Computed values

DFT (PBEsol) gives orthorhombic MgSiN2 [Pna21] (+2.4% biaxial strain in the (010) plane) a static k value of 9.1. As measured, unstrained MgSiN2 (Pna21) has a static permittivity of 10 (powder).
SevenNet-l3i5+D3(BJ) (machine-learned potential) predicts that Ti₂SrBaO₆ [#38] (-1.2% biaxial strain in the (001) plane) has a lowest optical phonon frequency at Γ (imaginary shown as negative) of 102.4 cm-1.